Simulation summary

crystal  symmetry  system  functional  theoretical band gap [eV]  experimental value
IrAs₃  Im3̄  -  PBE0  1.36  -
RbPb₂Br₅  I4/mcm  -  rev-vdW-DF2  2.92  optical gap 3.51 eV (tetragonal layered, powder, optical absorption spectroscopy)
Ba₃ThSe₇  Imm2  -  hybrid DFT (HSE06)  1.87  -
TeI₄  I4₁/amd  geometry: r2SCAN-rVV10  CAM-B3LYP  4.61  -
NaSc(SeO3)2  Pnma  on the r2SCAN structure  CAM-B3LYP  8.52  optical gap 5.5 eV (298 K, UV-vis diffuse reflectance)
B1 RbF  -  single point on the r2SCAN geometry  G0W0@r²SCAN  9.87  optical gap 9.5 eV (lowest absorption peak)
Ag₂MoO₄  Fd3̄m  single point on the r2SCAN geometry  PBEsol with ACBN0's U's  3.10  optical gap 3.38 eV (the highest of five samples, the lowest being 3.30 eV, at an unstated temperature, by diffuse reflectance, on a powder)
C-type Y₂O₃  -  -  PBE0  6.40  band gap 5.6 eV (approximate value)
RbCuZrSe₃  Cmcm  geometry: r2SCAN-rVV10  B3LYP  1.39  band gap 0.95 eV (diffuse reflectance)
Tl4Ta2S11  P-1  -  optB88-vdW  1.40  -
shcherbinaite (V₂O₅)  -  -  DFT (r2SCAN)  2.08  optical gap 2.3 eV (orthorhombic layered (Pmmn), single crystal, 300 K, transmission EELS)
cubic perovskite CaZrO₃  -  -  revTPSS  3.44  -
olivine Mg₂SiO₄  -  -  DFT (r2SCAN)  5.65  band gap 8.7 eV (forsterite, 300 K, normal-incidence specular reflectance)
monoclinic WO₂  P2₁/c  -  HSE06+D3  0.00  -
ferruccite (NaBF4)  Cmcm  -  hybrid DFT (HSE06)  10.26  -
Ce₃Pd₃Bi₄  I4̄3d  -  BLYP  0.00  -